Simulation summary

MgNi5Sn (P4/mmm), on the lattice of MgPd5Sn by DFT-PBEsol => DOS near E_F (about ±0.2 eV) 1.252 states/eV per atom, spin polarization near the Fermi level -53.00 %, G_VRH 23.09 GPa, aggregate Young's modulus Y (VRH) 57.56 GPa, C11 53.85 GPa, C12 20.15 GPa
NiAl3 (Pmmm), -1.6% biaxial strain in the (010) plane by hybrid DFT (HSE06) => calculated energy gap 0.00 eV [experiment: unstrained NiAl3 (Pnma): band gap 0 eV (metallic, no gap)]
Zn3Se2S (Pm) by mTASK => calculated E_g (direct) 3.308 eV
Ca2HfS4 (Pbam), on the lattice of Sr2HfS4 by DFT (r2SCAN) => electron effective mass m* 0.61 m_e
MoCo3Si5 (P3m1) by r²SCAN+rVV10 => formation energy from the elements -0.36 eV atom⁻¹
Ba2Ca2LiZn (Amm2) by DFT-PBEsol => DOS near E_F (about ±0.2 eV) 1.042 states/eV per atom
Ti2V2C3 (C2/m), -2.25% biaxial strain in the (001) plane by PET-MAD-S 1.6 (machine-learned potential) => total energy per atom referenced to zero strain 14.11 meV/atom, mean in-plane normal stress in the tension-positive convention -9.969 GPa
MoFeIr2 (P4/mmm), +2.4% uniaxial strain along [001] by MACE-MPA-0 (machine-learned potential) => total energy per atom referenced to zero strain 9.986 meV/atom, uniaxial stress (tension positive) 9.499 GPa
wurtzite-derived BeSiN2, -1.5% biaxial strain in the (001) plane by PET-OMAD-S (machine-learned potential) => volume 8.1 Å³/atom [experiment: unstrained BeSiN2 (Pna21): volume 8.36 Å³/atom (diffraction)]
Bi2CF2 (P-3m1) by vdW-DF-cx => volume 16.7 Å³/atom
Ru2MoNiAl4 (P4mm) by DFT-PBEsol (remark: without LO-TO splitting) => maximum zone-center phonon frequency (no LO-TO splitting) 363 cm⁻¹
ordered Cs0.75Rb0.25Cl (Im-3m) by DFT-PBEsol => frequency of the lowest Γ-point optical mode (negative values denote imaginary frequencies) 31.53 cm⁻¹, mean high-frequency relative permittivity 2.916, direction-averaged n(0) 1.708, birefringence Δn (n_e − n_o) 0.000
dry ice (CO2), at 4 GPa by rVV10 (remark: without LO-TO splitting) => maximum zone-center phonon frequency (no LO-TO splitting) 2319 cm⁻¹ [experiment: CO2 (alpha-CO2 (cubic), Pa-3): highest zone-centre phonon 2344 cm⁻¹ (film, 65 K, infrared transmission spectroscopy)]
Mg4Zn2S3Te3 (P3m1), at 3 GPa by hybrid DFT (HSE06) => calculated energy gap 2.41 eV
MgNi4Ga3 (R-3m), at 8 GPa by SevenNet-0 (machine-learned potential) => volume 12.1 Å³/atom
CsZnBiBr6 (P-31c) by PET-MAD-S 1.6 (machine-learned potential) => incompressibility 18 GPa
K2Se5 (C2/m) by DFT (r2SCAN) => G_VRH 10.68 GPa, aggregate Young's modulus Y (VRH) 27.21 GPa, Poisson's ratio (Voigt–Reuss–Hill average) 0.274, longitudinal acoustic velocity (polycrystalline average) 2.986 km/s, transverse sound velocity v_t of the polycrystalline aggregate 1.667 km/s
FeCo2Rh (Pmm2) by BLYP (remark: not the ground state; doubtful: it includes the strain energy of another functional's geometry) => formation energy from the elements 0.10 eV atom⁻¹
Cu2SnSb (Amm2) by DFT (LDA) (remark: doubtful: it includes the strain energy of another functional's geometry) => formation energy from the elements 0.11 eV atom⁻¹
Mn4GaGe3 (R3) by MACE-MPA-0 (machine-learned potential) => formation energy from the elements -0.15 eV atom⁻¹
KLaZr2O6 (C2/m) by HSE06+BSE => RI at 589 nm (incl. excitons) 1.915
La2Ru3CoAl4 (P-4m2) by DFT (r2SCAN) => incompressibility 104 GPa
Tl3AsSeS2 (Cm) by DFT (LDA) => volume 25.2 Å³/atom
Zr2Ti2Au (Cmmm) by hybrid DFT (HSE06) => calculated energy gap 0.00 eV